DFT results

Compound  Space group  System  Method  Remark  Result  measured
MnRu3  R-3m  on the lattice of MnFe3  r2SCAN  -  density of states within about 0.2 eV of the Fermi level 1.233 states/eV per atom; mean Fermi velocity 4.011 10⁵ m/s; spin polarisation near the Fermi level 11.18 %; largest spin moment on one atom 2.816 μB  -
NiW2  Fm-3m  -  SevenNet-l3i5 (machine-learned potential)  without LO-TO splitting  highest zone-center phonon 228 cm-1  -
Pd2Ni2GeSi3  Pm  +0.75% biaxial strain in the (010) plane  TPSS  -  calculated band gap 0.00 eV  -
AlGaP2  P-4m2  -  PBE  -  volume 20.9 Å³/atom  -
Nd2Au2GaBi  P-6m2  -  r2SCAN  doubtful: it includes the strain energy of another functional's geometry  formation energy -0.78 eV/atom  -
SnGe2Si2  Cm  -3% biaxial strain in the (100) plane, other dimensions held  GFN1-xTB (tight binding)  -  energy relative to the unstrained cell 25.82 meV/atom; mean in-plane stress, positive in tension -5.920 GPa  -
ScB5P6  Amm2  -  PET-OMAD-S (machine-learned potential)  doubtful: it includes the strain energy of another functional's geometry  formation energy 0.18 eV/atom  -
SiTe3S  Cm  -  optB88-vdW  doubtful: it includes the strain energy of another functional's geometry  formation energy 0.04 eV/atom  -
CsKMgSe2  P-4m2  -  PBEsol  -  density 3.510 g/cm³; mean distance to the nearest neighbour 2.977 Å; lattice constant a 4.844 Å; lattice constant c 7.142 Å; mean distance from the Se site to its 2 nearest neighbours 2.751 Å  -
MnCoPt6  P4/mmm  -  PBEsol  -  volume 14.3 Å³/atom  -
CdCr2S4 thiospinel  -  -0.5% biaxial strain in the (001) plane  PBEsol  -  largest spin moment on one atom 2.911 μB  unstrained CdCr2S4 (normal cubic spinel, Fd-3m): ordered moment 3 μB (single crystal, for Cr, 2 K, SQUID magnetometry)
PtIrSi  F-43m  -  MACE-MPA-0 (machine-learned potential)  -  elastic constant C11 177.3 GPa; elastic constant C12 207.3 GPa; elastic constant C44 -42.73 GPa  -